Calculated properties

CdZnC₄N₄S₄ in I4̄ was studied in PBEsol, where its lattice parameter along the a axis equals 11.03 Å, its c equals 4.681 Å, its calculated density equals 2.393 g/cc, its mean nearest-neighbour (NN) spacing equals 1.459 Å, its shortest C–neighbor distance in the first coordination shell equals 1.175 Å and its first-shell C bond distance (max.) equals 1.175 Å. In experiments on it, a = 11.135, c = 4.376 Å (X-ray diffraction).
Mn3Fe4Ni in C2/m was studied in PBE (remark: doubtful: it includes the strain energy of another functional's geometry), where its formation energy equals 0.11 eV atom⁻¹.
1T-platinum diselenide in P3̄m1 was studied in PBE+D3(BJ), where its volume equals 19.8 Å³/atom. As measured, PtSe2 (P-3m1) has a volume of 20.18 Å³/atom (diffraction).
Within MACE-MPA-0 (machine-learned potential), AgInO₂ (silver indium oxide) in P4/mmm (remark: doubtful: it includes the strain energy of another functional's geometry) is found to have a formation energy of -0.66 eV atom⁻¹.
Within PBE, MgZn₂O₃ in P3m1 (at 6 gigapascals) is found to have a volumetric strain of -4.226 %.
PtPd₃Ge₄ in Pm ((001) biaxial strain, ε = -1%) was studied in PBEsol, where its lattice parameter along the a axis equals 5.662 Å, its b equals 3.584 Å, its c equals 6.233 Å, its calculated density equals 10.57 g/cc, its mean nearest-neighbour (NN) spacing equals 2.477 Å and its shortest Pt–neighbor distance in the first coordination shell equals 2.477 Å.
HoRu2Ge2 in I4/mmm was studied in PBEsol, where its electronic DOS in a window of about ±0.2 eV centered on the Fermi energy equals 1.228 states/eV per atom, its DOS spin polarization near EF equals -54.57 % and its maximum local spin moment equals 3.633 Bohr magnetons. As measured, HoRu2Ge2 (I4/mmm) has an ordered moment of 6.6 μB (for Ho).
Within r2SCAN+D3(BJ), InSbS₃ in C2/m (remark: doubtful) is found to have an electronic DOS in a window of about ±0.2 eV centered on the Fermi energy of 0.150 states/eV per atom.